Calculated properties

## ordered Hf1.5Ti1.5Fe2Ni (I4/mmm, tetragonal)
DFT-PBEsol results
cell volume per atom: 14 A^3/atom

## ZnMg3Cd2Te6 (P1, triclinic)
DFT-PBEsol results
cell volume per atom: 33 A^3/atom

## zinc blende HgSe, (111) in-plane biaxial strain of -2%
Stillinger-Weber (force field) results
cell volume per atom: 28 A^3/atom
experimental value: unstrained HgSe (F-43m): volume = 27.98 Å³/atom (diffraction)

## ordered Cs0.5Na0.5GeF3 (Pm, monoclinic)
DFT-PBEsol results
cell volume per atom: 23 A^3/atom

## AlCoRuZr (F-43m, cubic)
DFT-PBEsol results
cell volume per atom: 14 A^3/atom

## TiNbNi (Ima2)
SevenNet-0 (machine-learned potential) results
cell volume per atom: 15 A^3/atom

## ordered Zn0.5Cd0.5Se0.25Te0.75 (Amm2, orthorhombic)
DFT (LDA) results
cell volume per atom: 29 A^3/atom

## Ca2Ni3 (P-3m1)
PET-OMat-S (machine-learned potential) results
cell volume per atom: 22 A^3/atom